When the neutral v_W defect in hexagonal WMo₃S₈ (P6̄m2) (vs. pure elements, 48 atoms/cell) is calculated with PBE+D3(BJ), the E_form is 6.43 eV.
When monoclinic Mg₈S₃O₅ (C2) is calculated with MACE-MPA-0 (machine-learned potential), the formation energy is -2.08 eV atom⁻¹.
When vanadium replacing W in trigonal WMoS₂Te₂ (P3m1) (1 of 4 replaced) is calculated with rVV10, the substitution energy E_sub is -0.61 eV.
When Cd substituting for In in InGa3Se4 (P3m1) (1 in 4) is calculated with HSE06+D3(BJ) (remark: doubtful), the net spin magnetic moment per cell is 0.500 μB and the maximum spin magnetic moment on a single atom is 0.109 μB.
We ran PET-OMat-S (machine-learned potential) on tetragonal ThBi₂ (P4/nmm) and found that its formation energy is -0.50 eV atom⁻¹.
When the (100) surface of Na2La2Sb2O (Imm2) (4.7 Å film) is calculated with MACE-MPA-0 (machine-learned potential), the surface energy is 0.50 J m-2.
We ran MS2 on the neutral v_C defect (site 2 of 3) in triclinic Si₂GeC (P1) (36-atom supercell) and found that its electronic density of states near the Fermi level (within about 0.4 eV) is 0.124 states/eV per atom.
We ran rev-vdW-DF2 on monoclinic PbSnO₂Cl₂ (Pc) and found that its volume is 21.1 Å³ per atom.
We ran rev-vdW-DF2 on a sheet of InMnPCl (R3m) (1 layer) and found that its formation energy is -0.34 eV atom⁻¹.
When CoWP (Pnma) is calculated with DFT (PBE), the lattice parameter a is 5.790 Å, the unit-cell edge length b is 3.759 Å, the length of lattice vector c is 6.754 Å, the D_calc is 12.37 g cm⁻³, the mean nearest-neighbour distance is 2.256 Å and the shortest interatomic contact is 2.192 Å.
We ran DFT (PBE) on Sn substituting for As (next to 2 Ge and 1 Si) in a sheet of Ge3Si3P4As2 (1 in 6) and found that its theoretical max. energy gap near E_F is 0.839 eV and its theoretical energy separation between the highest filled and lowest empty states is 0.000 eV.
We ran GLLB-SC on a 2D slab of hexagonal GaS (3 monolayers) and found that its theoretical energy band gap is 3.06 eV. When GaS (beta-GaS, hexagonal layered, P63/mmc) is measured, the band gap is 2.44 eV (few layers, 10.3 nm, spectroscopic imaging ellipsometry).
We ran MACE-MPA-0 (machine-learned potential) on monoclinic MnInV₂O₈ (C2/m) and found that its volume is 13.5 Å³ per atom.
We ran PET-OMat-S (machine-learned potential) on orthorhombic Sc₃In₂N₅ (Immm) and found that its formation energy is -1.04 eV atom⁻¹.
When orthorhombic NbC (Immm) is calculated with DFT (PBE), the D_calc is 7.736 g cm⁻³, the mean nearest-neighbour distance is 2.241 Å and the mean Nb–neighbor distance (6 nearest neighbors) is 2.241 Å. When NbC (face-centred cubic, Fm-3m) is measured, the density is 7.8 g/cm³.
When the (11-20) surface of SnGeSTe (R3m) (8.3 Å film) is calculated with DFT-LDA, the theoretical minimum vertical band gap is 0.754 eV.
We ran CHGNet 0.3.0 (machine-learned potential) on the (001) face of galena (PbS) (18.1-Å-thick slab) and found that its surface energy is 0.10 J m-2.
We ran DFT-LDA on the neutral Rb_Cs defect (site 2 of 2) in orthorhombic Cs₃RbCl₄ (Cmmm) (vs. pure elements, 32 atoms/cell) (remark: doubtful: it includes the strain energy of another functional's geometry) and found that its E_form is 0.26 eV.
We ran HSEsol on the (010) face of monoclinic Cu₂GeS₃ (11.2-Å-thick slab) and found that its theoretical energy band gap is 1.53 eV. In experiments on bulk Cu2GeS3 (Cc), the band gap is 1.59 eV (exciton photoluminescence).
We ran DFT (PBEsol) on a (0001) thin film of LaAl₃ (approx. thickness 9 Å, Au instead of the outermost Al) and found that its electronic density of states near the Fermi level (within about 0.2 eV) is 0.645 states/eV per atom.
When a 2D slab of orthorhombic Mn₂FeO₆ (Cmce) (1 monolayer) is calculated with DFT-LDA (remark: not the ground state; doubtful: it includes the strain energy of another functional's geometry), the formation energy is -1.71 eV atom⁻¹.
When trigonal Tl₄Al₄P₄SbAs₃ (P3m1) is calculated with DFT (PBEsol), the volume is 25.5 Å³ per atom.
When the (010) face of monoclinic TaNbP₂ (Pc) (9.4-Å-thick slab) is calculated with DFT (PBEsol), the mean nearest-neighbour distance is 2.460 Å, the slab thickness between the outermost nuclei is 8.409 Å and the shortest interatomic contact is 2.361 Å.
When monoclinic InGa₂Al₃P₆ (Cm) is calculated with GFN1-xTB (tight binding), the longitudinal sound velocity v_l (polycrystalline) is 6.056 km s⁻¹, the polycrystalline transverse sound velocity is 3.330 km s⁻¹ and the Θ_D (elastic) is 392.0 K.